{"formula": "WMo3S6Se2", "sg": "Imm2", "case": "at 1 GPa", "xc": "r2SCAN+rVV10", "cell volume per atom [Å^3/atom]": 18.4}
{"formula": "beta-tellurium trioxide", "case": "-2.4% uniaxial strain along [0001]", "xc": "PET-OMAD-S (machine-learned potential)", "cell volume per atom [Å^3/atom]": 12.2, "observed": "unstrained TeO3 (R-3c): volume = 11.27 Å³/atom (diffraction)"}
{"formula": "KLaSn2O6", "sg": "I-42m", "xc": "GGA-PBEsol", "cell volume per atom [Å^3/atom]": 13.2}
{"formula": "monoclinic NaHO", "sg": "P21/m", "xc": "DFT-LDA", "cell volume per atom [Å^3/atom]": 9.5, "observed": "volume = 10.98 Å³/atom (diffraction)"}
{"formula": "Nb3VSe10", "sg": "Pm", "case": "-1% biaxial strain in the (001) plane", "xc": "rev-vdW-DF2", "cell volume per atom [Å^3/atom]": 25.5}
{"formula": "Zr2CoN2", "sg": "I4/mmm", "xc": "GGA-PBEsol", "cell volume per atom [Å^3/atom]": 11.7}
{"formula": "V2MoIr9", "sg": "P4/mmm", "xc": "r²SCAN", "cell volume per atom [Å^3/atom]": 14.0}
{"formula": "Zr2TiRh3", "sg": "Immm", "case": "+1.5% uniaxial strain along [001]", "xc": "r²SCAN", "cell volume per atom [Å^3/atom]": 17.1}
{"formula": "C2H2N2O", "sg": "Pnma", "case": "at 1 GPa", "xc": "HSE06+D3", "cell volume per atom [Å^3/atom]": 10.7}
{"formula": "Au2Sn3Pb", "sg": "P42/mcm", "xc": "GAM", "cell volume per atom [Å^3/atom]": 28.9}
{"formula": "SnSc2Se2Te2", "sg": "C2", "case": "Imm2 order", "xc": "r²SCAN", "cell volume per atom [Å^3/atom]": 28.4}
{"formula": "Ga3AlN3P", "sg": "R3m", "case": "Cm order with 50% unlike pairs", "xc": "r²SCAN", "cell volume per atom [Å^3/atom]": 13.2}
{"formula": "RbSc5Te4Se4", "sg": "Cm", "case": "+1.2% biaxial strain in the (001) plane", "xc": "CHGNet 0.3.0+D3(BJ) (machine-learned potential)", "cell volume per atom [Å^3/atom]": 27.3}
{"formula": "YBrClI", "sg": "P-1", "xc": "rVV10", "cell volume per atom [Å^3/atom]": 30.5}
{"formula": "Nb3C2N", "sg": "Immm", "xc": "GGA-PBEsol", "cell volume per atom [Å^3/atom]": 10.9}
{"formula": "PbCoS2", "sg": "P4/nmm", "case": "spins ferromagnetic", "xc": "GGA-PBEsol", "cell volume per atom [Å^3/atom]": 18.5}
{"formula": "LaPdPtGe2", "sg": "F222", "case": "F222 order", "xc": "MACE-MPA-0 (machine-learned potential)", "cell volume per atom [Å^3/atom]": 19.7}
{"formula": "C2H6Cd", "sg": "P21/c", "xc": "HSE06+D3", "cell volume per atom [Å^3/atom]": 10.8, "observed": "volume = 11.16 Å³/atom (150 K, diffraction)"}
{"formula": "Cs2NaCoC6N6", "sg": "Fm-3m", "case": "+1.2% biaxial strain in the (001) plane", "xc": "MACE-MPA-0 (machine-learned potential)", "cell volume per atom [Å^3/atom]": 21.3}
{"formula": "Zn3PbHg2S6", "sg": "P1", "xc": "GGA-PBEsol", "cell volume per atom [Å^3/atom]": 23.2}
{"formula": "CaAu4In2", "sg": "I4/mmm", "xc": "PET-OMat-S (machine-learned potential)", "cell volume per atom [Å^3/atom]": 21.3}
{"formula": "MgLaNi2Bi2", "sg": "P-3m1", "xc": "PET-OMat-S (machine-learned potential)", "cell volume per atom [Å^3/atom]": 21.8}
{"formula": "ScNiO3", "sg": "Pnma", "case": "spins alternating (110) planes", "xc": "GGA-PBEsol", "cell volume per atom [Å^3/atom]": 9.3}
{"formula": "CdSnO2", "sg": "Pmm2", "case": "at 8 GPa", "xc": "rVV10", "cell volume per atom [Å^3/atom]": 15.6}
{"formula": "Sn3Si", "sg": "Imm2", "xc": "DFT-LDA", "cell volume per atom [Å^3/atom]": 30.2}
{"formula": "MgAgZn2S4", "sg": "Ama2", "xc": "GGA-PBEsol", "cell volume per atom [Å^3/atom]": 20.7}
{"formula": "HfSn2Se6", "sg": "R-3", "case": "+1% biaxial strain in the (0001) plane", "xc": "HSE06+D3", "cell volume per atom [Å^3/atom]": 27.1}
{"formula": "Pb2CoTeO6", "sg": "R-3", "case": "+2.4% uniaxial strain along [0001]", "xc": "r²SCAN", "cell volume per atom [Å^3/atom]": 13.0, "observed": "unstrained Pb2CoTeO6 (Fm-3m): volume = 12.82 Å³/atom (diffraction)"}
{"formula": "ZrSi2-type hafnium digermanide", "case": "-3% uniaxial strain along [100]", "xc": "r²SCAN", "cell volume per atom [Å^3/atom]": 17.5, "observed": "unstrained HfGe2 (Cmcm): volume = 18.03 Å³/atom (diffraction)"}
{"formula": "Ti6AgSe8", "sg": "R-3", "xc": "r²SCAN", "cell volume per atom [Å^3/atom]": 22.0}
{"formula": "HfTi4Te10", "sg": "P-3m1", "xc": "r2SCAN+D3(BJ)", "cell volume per atom [Å^3/atom]": 27.7}
{"formula": "C8H10N14O4", "sg": "P-1", "xc": "r2SCAN+D3(BJ)", "cell volume per atom [Å^3/atom]": 9.7, "observed": "volume = 9.96 Å³/atom (150 K, diffraction)"}